Calculated properties

Task: estimate the PBEsol result for the Al_Si defect (next to 6 Co, 1 Ru and 6 Si) in Co3RuSi4 (#146) (6.25% Al substitution).
Answer: total spin magnetic moment of the cell 3.906 μB and maximum site-projected spin moment 0.308 μB

Task: estimate the r2SCAN+rVV10 result for Pt4PdSr (#187) (remark: doubtful: it includes the strain energy of another functional's geometry).
Answer: heat of formation -0.57 eV per atom

Q: What does PBEsol give for the (11-20) surface of Cr2Te3 (R-3) (10.2 Å film)?
A: The magnetic moment per atom is 1.20 μB per atom.

Task: estimate the mBJ result for PbCaZrTiO6 (I-4).
Answer: orientationally averaged effective hole mass (harmonic average) 1.211 m_0

Q: What does PBEsol give for the (11-20) face of ordered Sn0.5Ge0.5Se0.5Te0.5 (#160) (d_slab = 4.2 Å)?
A: The electron affinity is 3.93 eV.

Q: What does LDA give for an ultrathin sheet of Sn3ZrSe8 (#164) (thickness 1 layer)?
A: The electron affinity is 6.04 eV.

Q: What does LDA give for L11 CuNi (#166) (remark: doubtful: it includes the strain energy of another functional's geometry)?
A: The heat of formation is 0.02 eV per atom.

Task: estimate the PBEsol result for cadmium indate (#141).
Answer: lattice parameter along the a axis 6.511 angstrom and cell length c 9.207 angstrom

Q: What does PBE give for the neutral V_P defect (site 2 of 2) in B3N2P (#8) (36-site supercell)?
A: The total spin magnetic moment of the cell is 0.999 μB and the maximum site-projected spin moment is 0.174 μB.

Q: What does PBE give for the neutral Hg_Se defect in ordered HgS0.5Se0.5 (#156) (biaxial ε∥ = -3% on (0001), 36 atoms/cell)?
A: The theoretical gap between the highest occupied and lowest unoccupied levels is 0.000 eV.

Q: What does PBE0@PBE give for CsCl-type cesium iodide?
A: The theoretical band gap is 5.70 eV.
In the lab, CsI (Pm-3m) shows a band gap of 6.0 eV.

Task: estimate the HSE06@PBE result for an ultrathin sheet of MoSSe.
Answer: ionization energy 5.69 eV

Task: estimate the rev-vdW-DF2 result for WMoTe4 (Pmn21).
Answer: DOS within ~0.4 eV of EF 0.319 states/eV per atom

Task: estimate the PBE+D4 result for the Te_Br defect in SiPBr (#46) (substitution level 1/10).
Answer: total spin magnetic moment of the cell 0.999 μB and maximum site-projected spin moment 0.212 μB

Q: What does PBEsol give for In (I4/mmm)?
A: The mass density is 7.475 g/cm3 and the average bond length from In to its 12 closest atoms is 3.315 angstrom.
Experimentally, it has a density of 7.31 g/cm³ (distorted ccp).

Q: What does PBE0@PBE give for the (11-20) face of ordered Cd0.5Zn0.5Te (#160) (d_slab = 8.9 Å)?
A: The electron affinity is 3.02 eV.

Task: estimate the PBE result for MnFe3Ni2 (P4/mmm) (remark: doubtful).
Answer: DOS within ~0.4 eV of EF 0.932 states/eV per atom, spin polarization near the Fermi level -8.80 % and maximum site-projected spin moment 2.605 μB

Task: estimate the r2SCAN result for the neutral V_O defect (site 1 of 6) in ordered Hf0.75Zr0.25O2 (#38) (24-atom host supercell, chemical potentials taken from the elemental phases).
Answer: defect formation enthalpy ΔHf 6.54 eV

Task: estimate the r2SCAN result for the neutral Ta_Al defect in aluminum tantalate (#12) (36-atom host supercell, chemical potentials taken from the elemental phases) (remark: doubtful).
Answer: defect formation enthalpy ΔHf 3.46 eV

Task: estimate the r2SCAN result for the (010) surface of TaNbCN (Pmm2) (11.0 Å film) (remark: doubtful: it includes the strain energy of another functional's geometry).
Answer: surface formation energy 1.38 J m-2

Q: What does PBE give for the (100) face of PdCo (#12) (d_slab = 13.1 Å)?
A: The DOS within ~0.2 eV of EF is 1.245 states/eV per atom, the spin polarization near the Fermi level is -78.84 % and the maximum site-projected spin moment is 2.014 μB.

Q: What does PBE+D3(BJ) give for the neutral V_W defect (site 2 of 3) in W3NbS8 (#25) (24-site supercell)?
A: The mean radial displacement of the defect's first coordination shell (positive outward) is 0.045 angstrom and the largest displacement of a host atom is 0.113 angstrom.

Q: What does PET-OMat-S (machine-learned potential) give for the neutral V_Si defect (site 2 of 5) in ordered Ge0.125Si0.875 (#12) (supercell of 32 atoms, under silicon-rich conditions)?
A: The defect formation enthalpy ΔHf is 3.39 eV.

Task: estimate the SevenNet-l3i5+D3(BJ) (machine-learned potential) result for tungsten dinitride (#187).
Answer: cell volume per atom 9.5 Å³/atom
In the lab, WN2 (R-3m) shows a volume of 13.18 Å³/atom (diffraction).

Task: estimate the rVV10 result for the (100) face of tungsten digermanide (#139) (d_slab = 8.3 Å).
Answer: DOS within ~0.2 eV of EF 0.520 states/eV per atom

Q: What does PBEsol give for the (010) face of FeAsCl (#31) (d_slab = 17.2 Å) (remark: doubtful)?
A: The mean distance to the closest neighbouring atom is 2.226 angstrom, the extent of the slab's atomic coordinates along the surface normal is 16.19 angstrom and the shortest nearest-neighbor distance is 2.150 angstrom.

Q: What does HSE06 give for CsSr2AsCl2 (P-6m2)?
A: The theoretical largest spacing between adjacent energy levels near the Fermi level is 1.134 eV and the theoretical gap between the highest occupied and lowest unoccupied levels is 1.134 eV.

Q: What does PBEsol give for the (11-20) face of PtLi (#187) (d_slab = 6.9 Å)?
A: The electron work function is 3.71 eV.

Task: estimate the SevenNet-0 (machine-learned potential) result for the neutral V_N defect (site 2 of 8) in ordered Ge0.5Si2.5N4 (#6) (28-atom host supercell, chemical potentials taken from the elemental phases).
Answer: defect formation enthalpy ΔHf 4.03 eV

Task: estimate the LDA result for the P_Te defect (site 2 of 2) in ordered MoS0.5SeTe0.5 (#156) (substitution level 1/6) (remark: doubtful: it includes the strain energy of another functional's geometry).
Answer: substitutional energy -0.08 eV

Q: What does PBE give for the (110) face of zinc-blende indium phosphide (#216) (d_slab = 6.2 Å)?
A: The ionization energy is 5.21 eV.
Experimentally, it has an ionisation energy of 5.85 eV ((110) face, photoemission).

Task: estimate the PBEsol result for a thin film exposing the (110) face of FeTi (thickness of about 8 Å, with substitution of the outermost Fe by Os).
Answer: electron work function 4.91 eV